First-principles data

- PbCu2O2 in C2/c: optB88-vdW formation energy from the elements -0.85 eV/atom
- marshite (copper iodide): BEEF-vdW formation energy from the elements -0.16 eV/atom [lab value: formation enthalpy -67.8 kJ/mol, or -0.351 eV/atom (298.15 K)]
- Ta2Mn3O8 in I41/a, r2SCAN+U relaxed structure: HISS calculated band-gap energy 4.70 eV
- orthorhombic perovskite lanthanum indate: BLYP lattice parameter a 6.075 Å, cell length b 8.457 Å, c 5.837 Å [lab value: a = 5.932, b = 8.214, c = 5.718 Å (powder XRD, on the paper's own axes)]
- Heusler Mn2VGa in Fm-3m: HSE06 V/N 15.1 Å^3/atom [lab value: volume 14.15 Å³/atom (diffraction)]
- Y3Sc2Al3O12 in Ia-3d: LAK formation energy from the elements -3.70 eV/atom
- monticellite (calcium magnesium orthosilicate): revTPSS lattice parameter a 11.156 Å, cell length b 6.381 Å, c 4.833 Å [lab value: a = 11.11, b = 6.389, c = 4.828 Å (diffraction, on the paper's own axes)]
- InPS4 in I-4: r²SCAN binding energy per atom relative to free atoms 3.43 eV/atom
- Heusler Ni2VSn in Fm-3m: PBE formation energy from the elements -0.11 eV/atom
- hcp Tb in P63/mmc: r²SCAN V/N 32.8 Å^3/atom [lab value: volume 31.97 Å³/atom (diffraction)]
- O'3-sodium nickelate in C2/m: rVV10 lattice parameter a 5.462 Å, cell length b 2.880 Å, c 5.585 Å, lattice angle β 111.26 deg [lab value: a = 5.319, b = 2.845, c = 5.583 Å (Rietveld refinement of powder X-ray and neutron diffraction, on the paper's own axes)]
- vulcanite CuTe in Pmmn: B3LYP (remark: it relaxed far from the starting structure) formation energy from the elements -0.09 eV/atom [lab value: formation enthalpy -23.6 kJ/mol, or -0.1223 eV/atom (powder, 298 K, emf)]
- uranium trisilicide in Pm-3m: r²SCAN+rVV10 binding energy per atom relative to free atoms 5.43 eV/atom
- BaY2CuO5 in Pnma, on the r2SCAN+D3 structure: HSE06 (remark: on the structure from r²SCAN+D3, of the electrons alone, at long wavelengths) n 2.05, refractive index anisotropy (Δn) 0.0541
- zabuyelite (Li2CO3) in C2/c: PBE0 lattice parameter a 8.288 Å, cell length b 4.962 Å, c 6.250 Å, lattice angle β 114.15 deg [lab value: a = 8.361, b = 4.977, c = 6.196 Å (298 K, neutron powder diffraction, on the paper's own axes)]
- mixed-valence perovskite AuCsI3: PBE formation energy from the elements -0.73 eV/atom